Calculated properties

- BiSb3Te4Se2, neutral Sb-on-Se antisite (site 2 of 2) in a sheet, 20-atom cell: HSEsol calculated widest gap near the Fermi level 0.845 eV, calculated gap between filled and empty levels 0.000 eV
- α-GeSe: vdW-DF-cx calculated widest gap near the Fermi level 0.674 eV, calculated gap between filled and empty levels 0.674 eV; vs measured: band gap 1.16 eV (orthorhombic)
- zircon-type HfSiO4, Nb incorporated on the Hf sublattice (NbHf), x_Nb = 25%: GGA-PBE calculated widest gap near the Fermi level 3.071 eV, calculated gap between filled and empty levels 0.814 eV; vs measured: undoped HfSiO4 (amorphous): band gap 6.0 eV
- ordered Mg0.8Cd0.2O (I4/m, tetragonal): vdW-DF-cx calculated widest gap near the Fermi level 2.296 eV, calculated gap between filled and empty levels 2.296 eV
- ordered Cd0.5Zn0.5S0.5Se0.5 (P3m1, trigonal), I incorporated on the S sublattice (IS), -1% biaxial strain in the (0001) plane (indexed on the ordered cell), 1 in 9: GGA-PBE calculated widest gap near the Fermi level 0.927 eV, calculated gap between filled and empty levels 0.000 eV; vs measured: Cd0.5Zn0.5S0.5Se0.5 (wurtzite, P63mc): band gap 2.43 eV (film, 300 K, optical transmission)
- La2NiZnO6 (R-3), neutral La-on-Ni antisite, 40-atom cell: GGA-PBEsol calculated widest gap near the Fermi level 0.293 eV, calculated gap between filled and empty levels 0.000 eV
- ordered W0.5Mo0.5S2 (P-3m1, trigonal), neutral S-on-Mo antisite (SMo), periodic cell with 48 atoms: GFN1-xTB (tight binding) calculated widest gap near the Fermi level 0.350 eV, calculated gap between filled and empty levels 0.029 eV; vs measured: undoped W0.5Mo0.5S2 (alloy, P63/mmc): band gap 1.4 eV (photoluminescence at ambient conditions)
- YScGaN3 (P3m1, trigonal): WC calculated widest gap near the Fermi level 0.706 eV, calculated gap between filled and empty levels 0.706 eV
- CdZnSnO4 (Imma), neutral Zn vacancy, 28-atom cell: HSE calculated widest gap near the Fermi level 1.598 eV, calculated gap between filled and empty levels 0.000 eV, net spin moment of the cell 2 μB, largest spin moment on one atom 0.384 μB
- GeSb2Se4 (R3m, rhombohedral), neutral Sb-on-Ge antisite (SbGe), periodic cell with 28 atoms: GGA-PBEsol calculated widest gap near the Fermi level 0.249 eV, calculated gap between filled and empty levels 0.000 eV
- CdZn2O3 (P3m1), neutral O vacancy (next to 1 Cd and 3 Zn), 24-atom cell: PBE0@PBE calculated widest gap near the Fermi level 2.423 eV, calculated gap between filled and empty levels 2.423 eV
- Al3GaSb3Bi (Pmm2, orthorhombic): HSEsol calculated widest gap near the Fermi level 1.204 eV, calculated gap between filled and empty levels 1.204 eV